formula & space group & case & method & remark & result & measured \\
\hline
zinc-blende SiGe & F-43m & +3.6% shear strain between [110] and [001] & r²SCAN & without LO-TO splitting & highest zone-center phonon 422 cm⁻¹ & Si0.5Ge0.5 (diamond-type random alloy, Fd-3m): highest zone-centre phonon = 490 cm⁻¹ (film, 300 K, Raman scattering) \\
zinc-blende cadmium sulphide & - & (111)-plane biaxial strain: +0.75% & GW (G0W0@PBE) & - & computed smallest direct gap 1.869 eV & unstrained CdS (sphalerite, F-43m): band gap = 2.4 eV \\
omega-phase titanium & - & pressure: 4 GPa & PET-OMAD-S (machine-learned potential) & - & lowest optical phonon at the zone centre (negative if imaginary) 127.8 cm⁻¹ & - \\
WCrGe2Si2 & Amm2 & +3% biaxial strain in the (001) plane, other dimensions held & r2SCAN+SOC & - & computed band gap 0.00 eV & - \\
CdHgTe$_{2}$ & P$\bar{4}$m2 & - & SevenNet-0+D3(BJ) (machine-learned potential) & - & volume 35.0 Å³ per atom & - \\
ScBi$_{2}$FeO$_{6}$ & R3 & +0.75% uniaxial deformation along [0001] & HSEsol & not the ground state & computed band gap 3.43 eV & - \\
Sc$_{2}$AlN$_{3}$ & P$\bar{3}$m1 & - & GGA-PBE & - & computed band gap 0.38 eV & - \\
cesium lead chloride & I4/mcm & - & optB86b-vdW & doubtful: it includes the strain energy of another functional's geometry & energy relative to the Pm-3m structure -14.42 meV/atom & - \\